Calculated properties

crystal, space group, case, theory, remark, volume per atom [Å^3/atom], experimental value
rhombohedral ordered Ga0.5Al0.5P, "R3m, no. 160", -, vdW-DF-cx, -, 21.2, -
monoclinic BiCaSe3, "C2/m, no. 12", -, r²SCAN+SOC, -, 31.5, -
NiAs-type MgS, P63/mmc, -, PBEsol, -, 17.5, MgS (Fm-3m): volume = 17.61 Å³/atom (diffraction)
Ga2AlNP2, I-4m2, -3% uniaxial strain along [001], MS-PBEl, -, 17.1, -
rhombohedral indium sesquioxide, "R3m, no. 160", -, MACE-MPA-0 (machine-learned potential), -, 14.0, In2O3 (R-3c): volume = 12.61 Å³/atom (diffraction)
monoclinic PdCo4Mn, "P2/m, no. 10", -, PET-OMat-S (machine-learned potential), -, 12.3, -
wurtzite Si0.5Ge0.5, "P63mc, no. 186", -, PBEsol, -, 21.2, -
monoclinic InY5N6, "P2/m, no. 10", -, PET-OMat-S (machine-learned potential), -, 14.5, -
tetragonal Ga4BAs5, "I-4m2, no. 119", +1% axial strain in the [100] direction, PBEsol, -, 20.8, -
monoclinic KSeBiS, "Cm, no. 8", -, MACE-MPA-0 (machine-learned potential), doubtful: this method may have relaxed the cell to another structure than the given one, 35.2, -
monoclinic ordered MgHfAs0.5P1.5, "Pm, no. 6", under 3 GPa, r²SCAN+D3(BJ), -, 18.3, -
trigonal Rh2SrP2, "P3221, no. 154", -, PET-MAD-S 1.6 (machine-learned potential), -, 18.6, -
trigonal MnScNaCl6, "P312, no. 149", -, PBEsol, -, 24.1, -
tetragonal MnYSi, "P4/nmm, no. 129", -, PBEsol, -, 17.7, -
Pt3Zn, Cmmm, -, r²SCAN, -, 14.8, Pt3Zn (Pm-3m): volume = 14.75 Å³/atom (diffraction)
cubic YDS, "Fd-3m, no. 227", -, PBEsol, -, 10.1, "Y2Si2O7 (C2/m): volume = 12.92 Å³/atom (280 K, diffraction)"